Simulation summary

r2SCAN predicts that Al7BN8 (No. 156) has a magnetic moment per atom of 0.00 μB per atom.
HSE06 gives Ba(N3)F (No. 194) a magnetic moment per atom of 0.00 μB per atom.
r2SCAN predicts that the (116) surface plane of MgPd4Al3 (No. 139) has a work function of 4.33 eV.
r2SCAN predicts that BaCa2Cd6P6 (P-31m) has an E_f of -0.71 eV per atom.
HSE06 predicts that K2Na2ZnAs2 (No. 166) has a calculated Eg of 1.24 eV.
r²SCAN+U gives GaMoO3 (No. 194) a D_calc of 6.33 g/cc and an energy relative to the most stable decomposition products of -7 meV per atom.
r²SCAN+rVV10 predicts that monoclinic ZrO2 (No. 14) has an average volume per atom of 11.7 A^3/atom. Measurements on ZrO2 (P21/c) find a volume of 11.72 Å³/atom (diffraction).
r2SCAN predicts that Hf2BeC2 (No. 160) has a magnetic moment per atom of 0.00 μB per atom.
r2SCAN predicts that ZnAl4ON4 (No. 186) has a magnetic moment per atom of 0.00 μB per atom.
HSE06 predicts that W3Mo3S20 (No. 6) (carriers: holes) has a mh* in the lightest direction (HSE06) of 0.34 m0, an assured hole density-of-states effective mass (HSE06) of 0.77 m0, a hole Fermi surface complexity factor (HSE06) of 1.7, an assured valence-band Fermi surface complexity factor Nv*K* from HSE06 of 1.7 and a HSE06 minimum direct VB1–VB2 splitting near the VBM of 0.08 eV.
r2SCAN gives Ta4W2ReB2 (Cmmm) an average volume per atom of 14.1 A^3/atom.
r2SCAN predicts that RbSnBi (I-42d) has a lattice thermal conductivity along the a axis at 300 K from the Boltzmann transport equation with r2SCAN of 0.29 W m-1 K-1, a lattice thermal conductivity along the b axis at 300 K (BTE, r2SCAN) of 0.29 W m-1 K-1, a c-axis phonon thermal conductivity κph at T = 300 K (Boltzmann transport equation, r²SCAN meta-GGA) of 0.28 W m-1 K-1, a phonon mean free path at 50% cumulative lattice thermal conductivity at 300 K (BTE, r2SCAN) of 22.0 nm, a direction-averaged phonon thermal conductivity of the isotopically pure crystal at 300 K from the Boltzmann transport equation with r2SCAN of 0.29 W m-1 K-1 and a four-phonon scattering fraction for heat-carrying modes at 300 K from the Boltzmann transport equation with r2SCAN of 10.9 %.